DFT results

According to r2SCAN meta-GGA, Ho3ScO6 (R-3) has a crystal density of 7.62 g/cc and an energy relative to the most stable decomposition products of -7 meV per atom.
At the r2SCAN meta-GGA level, ordered Cd0.2Zn0.8Se(120) surface (I-4) shows a surface energy σ of 0.4 J m-2.
At the r2SCAN+rVV10 level, monoclinic Ga2Se3 shows a V/N of 25 Å³ per atom. In the lab, it shows a volume of 24.56 Å³/atom (diffraction).
At the the Boltzmann equation for a metal (on r2SCAN's electron-phonon coupling, with PBEsol's spin-orbit correction) level, HfNiBe4 (P-6m2) shows an electronic mean free path ℓ at T = 300 K from r²SCAN, with any spin–orbit coupling correction included of 7.4 nm, a phonon-limited electrical resistivity at 300 K of 20.64 micro-ohm cm, a r2SCAN resistivity of a square wire of width 8 nm at 300 K, including any spin-orbit correction of 19.5 micro-ohm cm, a Drude relaxation time at 300 K (r2SCAN, with any spin-orbit correction) of 11.9 fs, a ratio of worst-direction to best-direction resistivity in r2SCAN, after any SOC correction of 2.71 and a minimum over directions of the phonon-limited resistivity ρ at 300 K (r2SCAN, with SOC correction if any) of 11.96 micro-ohm cm.
According to r2SCAN+rVV10, ordered CaTe0.25S0.75(11-20) surface (R3m) has a surface energy σ of 0.5 J m-2.
According to r2SCAN+U, Ba3CrO5 (I4/mcm) has a crystal density of 5.81 g/cc and an energy relative to the most stable decomposition products of -9 meV per atom.
According to r2SCAN, with independent particles, Nd6TbTe8 (Fm-3m) has a k_film(365 nm) of 0.97 and a film RI at 365 nm of 2.66.
At the r2SCAN+rVV10 level, HfZn3 (P63/mmc) shows a net spin moment of 0.0 μB/atom.
According to r2SCAN meta-GGA, YScS2 (R-3m) has a minimum over directions of the phonon-limited resistivity ρ at 300 K (r2SCAN, with SOC correction if any) of 29.42 micro-ohm cm.
According to r2SCAN+U, quasi-harmonic to first order, Cr4SiS8 (F-43m) has a mean linear thermal expansivity α (r2SCAN+U, T = 300 K) of 9.1 ppm/°C, a r²SCAN+U average coefficient of linear thermal expansion between 300 and 1000 K of 10.1 ppm/°C, a mode-averaged Gruneisen parameter ⟨γ⟩ at T = 300 K calculated with r²SCAN+U of 0.95 and a r2SCAN+U thermal pressure coefficient at 300 K of 1.81 MPa/K.
According to HSE06 hybrid DFT, Bi3O2S3 (C2/m) has a theoretical minimum direct band gap of 0.93 eV.
At the HSE06 hybrid DFT level, Ag2HgGeTe4 (I-4) shows a theoretical minimum direct band gap of 0.52 eV.
According to r2SCAN meta-GGA, VO (Pmmn) (remark: without LO-TO splitting) has a highest phonon wavenumber at q = 0 (without LO–TO splitting) of 479 1/cm.
According to HSE06 hybrid DFT, In2Se2S (P6_1) has a theoretical band gap Eg of 2.2 eV.
According to r2SCAN+rVV10, for the best-conducting or the mean polarisation, Cs2HgSbBr6 (Fm-3m) (wavelength: 633, thickness: 10) has a lowest plasmon energy for the electric field along the most conductive direction or averaged over directions of 0.98 eV and an interband onset energy (interband ε₂ = 1, best-conducting or average polarisation) of 1.09 eV.
At the r2SCAN meta-GGA level, Pb3SiO8 (Immm) shows a crystal density of 8.67 g/cc, an energy relative to the most stable decomposition products of 172 meV per atom and an E_coh of 4.26 eV atom⁻¹.
At the G0W0 from r2SCAN (with r2SCAN's spin-orbit coupling added) level, BiTiNbO6 (Pna21) shows a theoretical minimum direct band gap (G0W0+SOC) of 3.79 eV and a lowest direct bandgap relative to the fundamental bandgap (one-shot GW with spin-orbit interaction) of 0.05 eV.
At the r2SCAN+rVV10 level, RbLiBeTe2 (Cmme) shows a crystal density of 4.25 g/cc, an energy relative to the most stable decomposition products of -17 meV per atom and an E_coh of 3.22 eV atom⁻¹.
According to r2SCAN+rVV10, La2NiSi (Pmc2_1) has a crystal density of 6.35 g/cc, an energy relative to the most stable decomposition products of 37 meV per atom, an E_coh of 5.11 eV atom⁻¹ and a total DOS at the Fermi energy of 0.55 per eV per atom.
At the r2SCAN with independent particles and HSE06's gap, where absorption reaches 1 per μm level, TeSe2 (C2) shows an optical absorption edge taken at α = 1 μm⁻¹ of 0.83 eV.
According to r2SCAN meta-GGA, RbCuO2 (Cmcm) (remark: without LO-TO splitting) has a highest phonon wavenumber at q = 0 (without LO–TO splitting) of 671 1/cm.
At the HSE06 hybrid DFT level, YTa3N6 (P2_1/m) shows a theoretical minimum direct band gap of 0.97 eV.
At the HSE06 hybrid DFT level, Cu2HgSiSeS3 (Cm) shows a theoretical band gap Eg of 1.4 eV.
At the BSE on r2SCAN level, pseudowollastonite-type SrGeO3 (C2/c) shows a X-ray linear dichroism (XLD) at the oxygen K edge of 4.95 Mb and a BSE core-exciton binding energy of the first O K-edge peak of 1.8 eV.